Computed values

Q: What does r²SCAN+rVV10 give for Cs2Au2SnS4 (Fddd)?
A: The computed least direct gap is 2.46 eV and the computed band gap with spin-orbit coupling is 2.18 eV.

Q: What does HSE06 hybrid DFT give for TiCl2F (Immm, orthorhombic)?
A: The computed least direct gap is 2.90 eV.

Task: estimate the HSE06 hybrid DFT result for orthorhombic Mo3Gd2O12.
Answer: computed least direct gap 5.11 eV

Q: What does r²SCAN+rVV10 give for Cd(NO3)(OH)·H2O (Pbca)?
A: The computed least direct gap is 3.81 eV.

Task: estimate the HSE06 hybrid DFT result for CdTlKF6 (P312, trigonal).
Answer: computed least direct gap 5.31 eV, computed band gap with spin-orbit coupling 5.11 eV and computed least direct gap with spin-orbit coupling 5.29 eV

Task: estimate the HSE06 hybrid DFT result for LaTa7O19 (P-6c2).
Answer: computed least direct gap 4.72 eV, computed band gap with spin-orbit coupling 4.59 eV and computed least direct gap with spin-orbit coupling 4.63 eV

Q: What does r²SCAN+rVV10 give for K4P21I (Cmcm, orthorhombic)?
A: The computed least direct gap is 1.40 eV and the computed band gap with spin-orbit coupling is 1.27 eV.

Task: estimate the HSE06 hybrid DFT result for Ce3AgGeS7 (P63).
Answer: computed least direct gap 2.96 eV

Q: What does HSE06 hybrid DFT give for C15H12AuNO2 (P-1)?
A: The computed least direct gap is 3.25 eV, the computed band gap with spin-orbit coupling is 3.17 eV and the computed least direct gap with spin-orbit coupling is 3.17 eV.

Q: What does HSE06 hybrid DFT give for ordered Ga0.5Al0.5Br2 (Pnna, orthorhombic)?
A: The computed least direct gap is 4.75 eV and the computed band gap with spin-orbit coupling is 4.62 eV.

Task: estimate the HSE06 hybrid DFT result for WLaSr2O6 (P-1, triclinic).
Answer: computed least direct gap 0.61 eV

Task: estimate the HSE06 hybrid DFT result for Nb3TeI3Cl4 (P3m1, trigonal).
Answer: computed least direct gap 1.59 eV, computed band gap with spin-orbit coupling 1.44 eV and computed least direct gap with spin-orbit coupling 1.50 eV

Q: What does HSE06 hybrid DFT give for KBe2AlF8 (R-3m)?
A: The computed least direct gap is 9.11 eV and the computed band gap with spin-orbit coupling is 8.97 eV.

Task: estimate the HSE06 hybrid DFT result for ordered Mg0.75Hg0.25O (Cmmm, orthorhombic).
Answer: computed least direct gap 2.57 eV, computed band gap with spin-orbit coupling 2.09 eV and computed least direct gap with spin-orbit coupling 2.52 eV

Q: What does HSE06 hybrid DFT give for C4H10N12O2 (Cc, monoclinic)?
A: The computed least direct gap is 4.09 eV and the computed band gap with spin-orbit coupling is 3.95 eV.

Task: estimate the HSE06 hybrid DFT result for CaSr2P4 (Fdd2, orthorhombic).
Answer: computed least direct gap 1.63 eV and computed band gap with spin-orbit coupling 1.49 eV

Task: estimate the HSE06 hybrid DFT result for Pt2Eu2O7 pyrochlore.
Answer: computed least direct gap 2.52 eV

Task: estimate the HSE06 hybrid DFT result for Sc7PtCl12 (R-3, rhombohedral).
Answer: computed least direct gap 1.28 eV and computed band gap with spin-orbit coupling 1.19 eV

Task: estimate the HSE06 hybrid DFT result for MnNa3Br6 (C2/c, monoclinic).
Answer: computed least direct gap 0.89 eV

Task: estimate the HSE06 hybrid DFT result for HfLa2O5 (Pnma, orthorhombic).
Answer: computed least direct gap 5.29 eV, computed band gap with spin-orbit coupling 5.28 eV and computed least direct gap with spin-orbit coupling 5.28 eV

Task: estimate the HSE06 hybrid DFT result for Li3Co3CrO8 (C2/m).
Answer: computed least direct gap 1.82 eV

Q: What does HSE06 hybrid DFT give for K2Be3Mn2F12 (P213)?
A: The computed least direct gap is 5.86 eV.

Task: estimate the GW (G0W0 from r²SCAN) result for NdSBr (P2_1/c, monoclinic) (remark: 4f levels left out).
Answer: computed least direct gap 4.28 eV, quasiparticle weight at valence top 0.77 and quasiparticle weight at conduction bottom 0.81

Task: estimate the HSE06 hybrid DFT result for Cu3SrO4 (P4/mmm, tetragonal).
Answer: computed least direct gap 2.99 eV

Task: estimate the HSE06 hybrid DFT result for Na2SH2Se (Pmc2_1, orthorhombic).
Answer: computed least direct gap 4.00 eV and computed band gap with spin-orbit coupling 3.77 eV

Q: What does r²SCAN+U give for Ag3CrP2O8 (C2/m, monoclinic)?
A: The computed least direct gap is 2.24 eV.

Task: estimate the HSE06 hybrid DFT result for Rb3NaMn2O8 (P-3m1).
Answer: computed least direct gap 1.84 eV

Q: What does HSE06 hybrid DFT give for NaCsSiF6 (P312, trigonal)?
A: The computed least direct gap is 8.73 eV and the computed band gap with spin-orbit coupling is 8.72 eV.

Q: What does HSE06 hybrid DFT give for BeZnSe2 (Pmn2_1, orthorhombic)?
A: The computed least direct gap is 3.37 eV and the computed band gap with spin-orbit coupling is 3.29 eV.

Q: What does HSE06 hybrid DFT give for V2Mg2O7 (C2/m, monoclinic)?
A: The computed least direct gap is 4.18 eV and the computed band gap with spin-orbit coupling is 3.99 eV.

Q: What does HSE06 hybrid DFT give for VCs2I5 (Fmm2, orthorhombic)?
A: The computed least direct gap is 1.95 eV and the computed band gap with spin-orbit coupling is 1.87 eV.

Task: estimate the HSE06 hybrid DFT result for Ga2SrTe4 (Cccm, orthorhombic).
Answer: computed least direct gap 1.23 eV, computed band gap with spin-orbit coupling 0.85 eV and computed least direct gap with spin-orbit coupling 1.16 eV
Experiment gives Ga2SrTe4 (I4/mcm) a band gap of 0.93 eV (powder, 295 K, diffuse reflectance).